First-principles data

Calculations on gamma-InSe (R3m) (-2% biaxial strain in the (0001) plane) with r2SCAN+D3(BJ) yield a volume per atom of 29 Å^3/atom.
Calculations on cubic Pd3Ru (Pm-3m) with r2SCAN meta-GGA yield a heat of formation of 0.2 eV per atom.
Calculations on tetragonal AgFPbSe (P4/nmm) with r2SCAN meta-GGA yield a minimum optical phonon frequency ω_min at the Γ point (imaginary modes negative) of 30.96 cm-1, a mean clamped-ion dielectric constant of 8.491 and a n_∞ (orientational average) of 2.914.
Calculations on tetragonal AlMoNb4 (P4/mmm) with HISS yield a volume per atom of 17 Å^3/atom.
With SOGGA11, we obtain for wurtzite MgSe (P6_3mc) a volume per atom of 27 Å^3/atom.
With r2SCAN meta-GGA, we obtain for PbCd4Se5 (Imm2) an electron band mass of 0.65 m₀.
Calculations on trigonal S2SeTeZr2 (P3m1) with r2SCAN+D3(BJ) yield a minimum optical phonon frequency ω_min at the Γ point (imaginary modes negative) of 26.21 cm-1.
With r2SCAN+rVV10, we obtain for Cd3Zn4Se7 (R3) a directionally averaged hole effective mass (harmonic mean) of 0.257 m₀.
Calculations on orthorhombic S2Sc2Te (Immm) with DFT (PBEsol) yield a heat of formation of -1.7 eV per atom.
With SCAN+rVV10, we obtain for rhombohedral Bi2Te3 (R-3c) a volume per atom of 37 Å^3/atom. In the lab, Bi2Te3 (R-3m) shows a volume of 33.87 Å³/atom (diffraction).
Calculations on cubic CsRbTe (F-43m) with PET-MAD-S 1.6 (machine-learned potential) yield a modulus of rigidity (Hill average) of 5.95 GPa, an E_Hill of 15.26 GPa, a C11 of 20.70 GPa, a C12 of 7.17 GPa, a C44 of 5.46 GPa and a Poisson's ratio (Hill) of 0.282.
Calculations on CsPbTlCl6 (P312) (-1% biaxial strain in the (11-20) plane) with HSE06 hybrid DFT yield a calculated direct band gap of 3.154 eV.
Calculations on orthorhombic NbTaV (Imma) with DFT (PBEsol) yield a polycrystalline longitudinal sound velocity of 5.051 km s⁻¹, a transverse elastic wave velocity in the polycrystal of 2.332 km s⁻¹ and a Debye temperature Θ_D from the average sound velocity of 308.1 K.
With r2SCAN meta-GGA, we obtain for tetragonal AlIn2Mg (I-4m2) ((001)-plane biaxial strain: +3%) a volume per atom of 22 Å^3/atom.
With rVV10, we obtain for monoclinic MoSeTe (Cm) a calculated E_g of 0.7 eV.
Calculations on orthorhombic CdHg3SeTe3 (Amm2) with mBEEF yield a calculated E_g of 0.0 eV.
With DSH, we obtain for trigonal BiF6LiZn (P3) a calculated E_g of 8.5 eV.
With r2SCAN meta-GGA, we obtain for hexagonal SeV (P-6m2) (remark: without LO-TO splitting) an ω_max(Γ) of 303 cm-1.
Calculations on hexagonal BeRbSb (P-6m2) with HSE06 hybrid DFT yield an electron band mass of 0.45 m₀.
With r2SCAN+D3(BJ), we obtain for triclinic HfS3Te3TiZr (P1) an average bond length from Te to its 3 closest atoms of 2.862 Å.
With r2SCAN meta-GGA, we obtain for tetragonal AuNaSnZn2 (I4mm) a calculated density of 7.571 g cm⁻³, an average nearest-neighbor distance of 2.734 Å, an a of 4.033 Å, a c-axis lattice parameter of 12.66 Å and an average Na-site bond length (16 nearest neighbors) of 3.448 Å.
With DFT (PBEsol), we obtain for tetragonal P2PbZn (I-42d) ((001)-plane biaxial strain: +2%) an E_strained − E_unstrained of 5.106 meV atom⁻¹ and a mean in-plane stress (negative in compression) of 1.714 GPa.
Calculations on monoclinic Cd2PbSe2Te2Zn (Cm) with DFT-LDA yield a heat of formation of -0.4 eV per atom.
Calculations on cubic ordered Mg0.25Zn0.75O (P-43m) with HSE06 hybrid DFT (remark: without LO-TO splitting) yield an ω_max(Γ) of 553 cm-1.